DFT results

[PET-OMat-S (machine-learned potential)] vanadium monoselenide (space group Fm-3m), input structure in space group R-3m (remark: not the ground state): cell volume per atom = 19.1 Å³/atom; vs observed: VSe (P63/mmc): volume 16.59 Å³/atom (diffraction)